First-principles data

HSE gives Ge1 La2 Rh3 (R3̄m, No. 166) (-4.5% biaxial strain in the (0001) plane) a cell volume per atom of 17.8 Å^3/atom.
PET-MAD-S 1.6+D3(BJ) (machine-learned potential) predicts that Ag2 S4 Si1 Sr1 (I222, No. 23) has a cell volume per atom of 21.4 Å^3/atom.
GGA-PBEsol gives B1 Mg3 N3 (P6₃/m, No. 176) (at 9 GPa) a cell volume per atom of 9.5 Å^3/atom. Measurements on B1 Mg3 N3 (P63/mmc) at ambient pressure find a volume of 12.46 Å³/atom (diffraction).
r²SCAN gives Al1 Cu2 Sc3 (P4/mmm, No. 123) a cell volume per atom of 17.8 Å^3/atom.